According to DFT (PBEsol), a (11-20)-oriented film of PtBa<sub>2</sub> (thickness of about 9 Å, with substitution of the outermost Pt by Co) has a work function φ of 2.19 eV.

According to r2SCAN+D4, N incorporated on the O sublattice (N<sub>O</sub>) in AuO [No. 14] (1 out of 16) has a calculated highest occupied to lowest unoccupied eigenvalue gap of 0.190 eV.

At the DFT (PBEsol) level, a (10-10)-oriented film of Sn<sub>2</sub>Ca (thickness of about 12 Å, with substitution of the outermost Sn by Ge) shows a density of states within about 0.2 eV of the Fermi energy of 0.577 states/eV per atom.

According to DFT (PBEsol), Mn<sub>6</sub>SiGe [No. 123] (remark: doubtful) has a density of states within about 0.4 eV of the Fermi energy of 0.881 states/eV per atom, a spin polarization near the Fermi level of 71.80 %, a max. atomic spin moment m<sub>s</sub> of 2.465 μB and an alloy formation enthalpy from the Fm-3m parent compounds Mn<sub>3</sub>Ge and Mn<sub>3</sub>Si of 2.891 meV/atom.

At the DFT (PBEsol) level, In incorporated on the Cd sublattice (In<sub>Cd</sub>) in Zn<sub>4</sub>CdMgS<sub>6</sub> [No. 160] (1 out of 4) (remark: doubtful: the moment doesn't fit the electron count, so bands are partly filled on this k-mesh) shows a net spin magnetic moment per cell of 0.756 μB and a max. atomic spin moment m<sub>s</sub> of 0.131 μB.

According to PET-OMat-S (machine-learned potential), MgCoAs [Pnma] has a K<sub>0</sub> of 108 GPa.

At the r2SCAN meta-GGA level, Al2SSe2 [Imm2] shows an effective mass of electrons of 0.38 m₀.

At the DFT (PBEsol) level, a (100) slab of In<sub>5</sub>PAs<sub>3</sub>Sb [No. 44] (slab thickness = 8.7 Å) shows a calculated smallest direct gap of 0.676 eV.

At the SCAN+rVV10 level, orthorhombic perovskite HfSrO<sub>3</sub> [No. 62] shows a calculated widest band gap in the vicinity of the Fermi level of 4.681 eV and a calculated highest occupied to lowest unoccupied eigenvalue gap of 4.681 eV. Experiment gives HfSrO3 (Pnma) a band gap of 6.1 eV (film, spectroscopic ellipsometry).

According to MACE-MPA-0 (machine-learned potential), a (11-20) slab of Al<sub>4</sub>AgYGe<sub>2</sub> [No. 166] (slab thickness = 4.2 Å) has a surface energy σ of 0.85 J/m^2.

According to r2SCAN+SOC, Mo<sub>2</sub>Nb [No. 139] has a calculated band gap of 0.00 eV.

According to HSE06 hybrid DFT, a neutral Ti vacancy (V<sub>Ti</sub>) (site 1 of 3) in Ga<sub>6</sub>Ti<sub>5</sub>Hf [No. 71] (cell size N<sub>atoms</sub> = 36) has a density of states within about 0.4 eV of the Fermi energy of 0.482 states/eV per atom.

According to DFT (PBEsol), Sn incorporated on the Sb sublattice (Sn<sub>Sb</sub>) (site 4 of 4) in In<sub>7</sub>As<sub>3</sub>Sb<sub>4</sub> [No. 160] (x_Sn = 8.33%) (remark: doubtful) has a net spin magnetic moment per cell of 0.000 μB and a max. atomic spin moment m<sub>s</sub> of 0.000 μB.

According to HSE06 hybrid DFT, Mg substituting for Na in NaLiBa2H6 [P4/mmm] (1 in 4) (remark: doubtful) has a net spin magnetic moment per cell of 0.250 μB and a max. atomic spin moment m<sub>s</sub> of 0.006 μB.

According to r2SCAN meta-GGA, a neutral O interstitial in Mg5Ta3N8 [R-3m] (32-atom cell) has a density of states within about 0.4 eV of the Fermi energy of 0.150 states/eV per atom.

According to HSE06 hybrid DFT, Pt at the Li position in orthorhombic NaLi<sub>2</sub>AsO<sub>4</sub> [#31] (12.5% Pt) has a calculated widest band gap in the vicinity of the Fermi level of 2.408 eV, a calculated highest occupied to lowest unoccupied eigenvalue gap of 2.408 eV, a net spin magnetic moment per cell of 1 μB and a max. atomic spin moment m<sub>s</sub> of 0.702 μB.

At the r2SCAN meta-GGA level, a (001)-oriented film of AuPd<sub>8</sub>Fe<sub>2</sub> (~12 Å thick, indexed on the ordered crystal's axes) shows a net magnetization of 0.85 μB/atom.

At the PBEsol+D3(BJ) level, a (010) slab of Al<sub>2</sub>Si<sub>2</sub>O<sub>7</sub> [No. 14] (slab thickness = 4.7 Å) shows a calculated smallest direct gap of 3.899 eV.

According to HISS, the (1 0 0) tetragonal UMn<sub>4</sub>P<sub>2</sub> surface [#136] (10.4 Å film) (remark: doubtful) has a calculated band gap of 0.00 eV.

At the HSE06 hybrid DFT level, a neutral Mg-on-Ga antisite defect (Mg<sub>Ga</sub>) (5-fold site) in Ga<sub>3</sub>Ag<sub>4</sub>MgSr<sub>2</sub> [No. 115] (cell size N<sub>atoms</sub> = 30) shows a density of states within about 0.4 eV of the Fermi energy of 0.423 states/eV per atom.

According to rev-vdW-DF2, GaAgP<sub>2</sub>S<sub>6</sub> [No. 5] has a V/N of 20.5 Å3/atom.

At the r2SCAN meta-GGA level, YNaSSe [No. 160] shows a length of lattice vector a of 4.051 Å and a length of lattice vector c of 20.34 Å.

According to DFT (PBEsol), CdZnBa<sub>4</sub>As<sub>2</sub>Sb<sub>2</sub> [No. 8] has an average distance between Cd and its 4 nearest neighbours of 2.887 Å and an average distance between Zn and its 4 nearest neighbours of 2.793 Å.

At the DFT (PBEsol) level, CuPdHf<sub>2</sub> [No. 123] shows a V/N of 17.0 Å3/atom.